First-principles data

According to CHGNet 0.3.0 (machine-learned potential), Cu2NiTi3S8 (space group R-3m, No. 166) (+0.8% equibiaxial strain in (0001)) has an atomic volume of 18 A^3/atom.
According to GFN1-xTB (tight binding), GaIn6P7 (space group R3m, No. 160) (-2.4% equibiaxial strain in (0001)) has an atomic volume of 25 A^3/atom.
At the PET-OMAD-S (machine-learned potential) level, orthorhombic cesium lead bromide (+1.2% equibiaxial strain in (001)) shows an atomic volume of 37 A^3/atom. Measurements on unstrained CsPbBr3 (Pnma) find a volume of 39.83 Å³/atom (diffraction).
According to DFT (PBE), Y2CoAl8 (space group P4/mmm, No. 123) (at 15 GPa) has an atomic volume of 16 A^3/atom.
According to DFT-LDA, MgZnO2 (space group Pmc21, No. 26) (uniaxially strained by +0.8% along [100]) has an atomic volume of 12 A^3/atom.
According to DFT (PBE), WMo3N2 (space group Cm, No. 8) (-1.5% equibiaxial strain in (001)) has an atomic volume of 12 A^3/atom.
According to PBE+D3(BJ), LaZrBr2 (space group R3m) has an atomic volume of 29 A^3/atom.
According to DFT (PBE), HfZrSe4 (space group P-4m2, No. 115) has an atomic volume of 24 A^3/atom.
At the PET-OMAD-S (machine-learned potential) level, GaY3N4 (space group P-43m, No. 215) shows an atomic volume of 16 A^3/atom.
At the DFT (PBEsol) level, PbSn4S5 (space group I4/mmm) (+1% uniaxial strain along [110]) shows an atomic volume of 24 A^3/atom.
At the DFT (PBEsol) level, CdHg4ZnSe6 (space group Cm, No. 8) shows an atomic volume of 28 A^3/atom.
According to MACE-MPA-0 (machine-learned potential), CdPbSn (space group Fmmm, No. 69) has an atomic volume of 28 A^3/atom.
At the DFT-LDA level, GaAlSb2 (space group R3m, No. 160) (-2% equibiaxial strain in (0001)) shows an atomic volume of 27 A^3/atom.
At the DFT-LDA level, In3Ga2P5 (space group R3m, No. 160) (-3% equibiaxial strain in (0001)) shows an atomic volume of 22 A^3/atom.
At the DFT (PBE) level, beta-tin shows an atomic volume of 28 A^3/atom. Experiment gives it a volume of 27.05 Å³/atom (diffraction).
According to DFT (PBE), CdMgSTe (space group R3m) has an atomic volume of 29 A^3/atom.
At the DFT (PBEsol) level, Mg2ZnO3 (space group C2/m, No. 12) shows an atomic volume of 9 A^3/atom.
At the PW91 level, Nb2Ta3Ru3 (space group R-3m, No. 166) (at 3 GPa) shows an atomic volume of 17 A^3/atom.
According to SevenNet-l3i5 (machine-learned potential), InAlO3 (space group C2/m) has an atomic volume of 11 A^3/atom.
At the DFT (PBE) level, Ti2SiGe (space group Pmmm, No. 47) (at 5 GPa) shows an atomic volume of 15 A^3/atom.
At the r²SCAN+D3(BJ) level, Sb3Al4P4As3 (space group R3m, No. 160) shows an atomic volume of 24 A^3/atom.
At the r2SCAN meta-GGA level, Ag5CuSn6 (space group P-3m1, No. 164) shows an atomic volume of 22 A^3/atom.
According to DFT (PBEsol), CrNbN2 (space group P-6m2, No. 187) (remark: not the ground state) has an atomic volume of 9 A^3/atom.
According to EAM (force field), Fe5Co4Pd (space group P4/m, No. 83) (uniaxially strained by -0.8% along [110]) has an atomic volume of 12 A^3/atom.